compound & system & theory & atomic volume [Å³ per atom] & experimental value \\
\hline
EuGe2-type BaSi$_{2}$ & uniaxially strained by -0.8% along [11$\bar{2}$0] & DFT (r2SCAN) & 25.4 & unstrained BaSi2 (P-3m1): volume = 25.20 Å³/atom (diffraction) \\